Calculated properties

[r²SCAN+rVV10] Li2NiC (P6/mmm): computed Eg = 0.00 eV
[HSE] Zr₂(CN₂)N₂ (P3̄m1): computed Eg = 3.04 eV
[HSE] BiGaCl4 (Cm): computed Eg = 2.35 eV
[HSE] I-Cu₂WS₄ (I4̄2m): computed Eg = 2.36 eV; vs experiment: band gap = 2.1 eV (powder, diffuse reflectance)
[HSE] LuOCl (R3̄m): computed Eg = 6.09 eV
[GGA-PBEsol] CuS (F-43m): computed Eg = 0.00 eV
[r²SCAN+rVV10] CsGeSe₃ (C2/c): computed Eg = 1.45 eV
[r²SCAN+rVV10] Y₂Ni₂I (P6₃/mmc): computed Eg = 0.00 eV
[optB86b-vdW] ZrBrCl₄ (P1̄): computed Eg = 1.86 eV
[HSE] orthorhombic TlF (Pbcm): computed Eg = 3.79 eV
[HSE] Nb₂O₅ (Pbam): computed Eg = 3.13 eV; vs experiment: Nb2O5 (U3O8 type): band gap = 3.3 eV
[HSE] HgXe₃ (P6₃/mmc): computed Eg = 5.05 eV
[DD-r²SCANH with spin-orbit coupling] PbYCuSe₂S (Cmcm): computed Eg = 1.95 eV
[HSE] AgSc₂O₄H (R3̄m): computed Eg = 4.26 eV
[HSE] TlNdS₂ (Fd3̄m) (remark: 4f levels left out): computed Eg = 1.91 eV
[DD-r²SCANH with spin-orbit coupling] MgIn2F4 (I4/mmm): computed Eg = 4.24 eV
[r²SCAN] NaOH (R3m): computed Eg = 4.28 eV
[HSE] Ag₃PbSeI₃ (R3m): computed Eg = 1.64 eV
[HSE] thortveitite-type Ca₂As₂O₇ (C2/m): computed Eg = 5.71 eV
[HSE] Li₅NbO₅ (C2/m): computed Eg = 4.64 eV
[HSE] TlCrF₄ (P4/mmm): computed Eg = 4.74 eV
[rev-vdW-DF2] ZnICl (P4₂/nmc): computed Eg = 2.41 eV
[GGA-PBEsol] SrPtSb (P-6m2): computed Eg = 0.00 eV
[HSE] K2BeO2 (P21/c): computed Eg = 4.77 eV